Task: estimate the r2SCAN+rVV10 result for 2H-VS2 (space group P63/mmc).
Answer: mass density 3.62 g cm⁻³, formation energy with respect to competing phases 13 meV per atom and cohesive energy of the solid 4.75 eV atom⁻¹

Task: estimate the r2SCAN+rVV10 result for Nb6I13F (space group C2221).
Answer: E_form -0.8 eV atom⁻¹

Q: What does PBEsol give for SrYZr8C3N7 (space group P2/m)?
A: The E_form is -1.5 eV atom⁻¹.

Task: estimate the r2SCAN+rVV10 result for SrY3Si4 (space group #2).
Answer: mean energy for a set of vacant lattice sites 1.69 eV

Q: What does r2SCAN give for AgCu2O4(10-1) (space group #14)?
A: The surface formation energy is 0.9 J m⁻².

Q: What does r2SCAN give for the (01-15) surface of Zn8Al7SbAs8S8 (space group R3m) (remark: may be polar)?
A: The surface formation energy is 0.7 J m⁻².

Q: What does r2SCAN+rVV10 give for NaZr2B5 (space group R-3m)?
A: The G is 59 GPa and the Young's modulus (Y) is 150 GPa.

Q: What does PBE0 give for GdY17Ga6O36 (space group Cm)?
A: The mass density is 5.57 g cm⁻³ and the formation energy with respect to competing phases is 6 meV per atom.

Q: What does HSE06 give for HgVO2(PO4) (space group #14)?
A: The calculated minimum vertical gap between the valence and conduction bands is 4.87 eV, the mass density is 4.24 g cm⁻³ and the formation energy with respect to competing phases is 10 meV per atom.

Task: estimate the HSE06 result for SrMgMo6S8 (space group #1).
Answer: calculated Eg 2.1 eV

Task: estimate the r2SCAN result for Y2Sc6Hf3S9 (space group #8).
Answer: mass density 5.19 g cm⁻³, formation energy with respect to competing phases 132 meV per atom, cohesive energy of the solid 5.67 eV atom⁻¹ and N(EF) 0.31 per eV per atom

Q: What does HSE06 give for breyite (calcium metasilicate) (space group #2)?
A: The calculated Eg is 6.6 eV.

Q: What does HSE06 give for PdPtF8 (space group C2)?
A: The calculated Eg is 2.3 eV.

Task: estimate the r2SCAN result for Sc11Ge10 (space group #139).
Answer: G 57 GPa and Young's modulus (Y) 142 GPa

Q: What does r2SCAN give for wolframite-type ScNbO4 (space group P2/c)?
A: The mass density is 4.80 g cm⁻³, the formation energy with respect to competing phases is -54 meV per atom and the cohesive energy of the solid is 7.00 eV atom⁻¹.

Q: What does r2SCAN+rVV10 give for K19BaO(CN2)8F3 (space group #5)?
A: The mass density is 2.46 g cm⁻³, the formation energy with respect to competing phases is 23 meV per atom and the cohesive energy of the solid is 4.40 eV atom⁻¹.

Q: What does r2SCAN give for Cu4Sc5Zr10N20 (space group #12) (remark: the magnetic order is undecided)?
A: The magnetic moment is 0.0 Bohr magnetons per atom.

Q: What does r2SCAN give for Sr5Ge3 (space group #130)?
A: The V/N is 33 Å³ per atom.
In the lab, Sr5Ge3 (I4/mcm) shows a volume of 32.61 Å³/atom (298 K, diffraction).

Q: What does r2SCAN+rVV10 give for the (01-11) surface of La4Ir11 (space group P-3m1)?
A: The surface formation energy is 2.2 J m⁻².

Task: estimate the r2SCAN result for NaBaZrSbO6 (space group #146).
Answer: E_form -2.7 eV atom⁻¹

Task: estimate the r2SCAN result for Mo2CS2 (space group Cmcm) (no spin).
Answer: mass density 5.58 g cm⁻³, cohesive energy of the solid 5.08 eV atom⁻¹ and N(EF) 0.573 per eV per atom

Q: What does r2SCAN give for Ba2PdSi(001) (space group #11)?
A: The surface formation energy is 0.4 J m⁻².

Task: estimate the r2SCAN result for Pt3Ag2Au3B (space group #189).
Answer: V/N 16 Å³ per atom

Q: What does r2SCAN+rVV10 give for LaReB4(010) (space group #55)?
A: The surface formation energy is 2.2 J m⁻².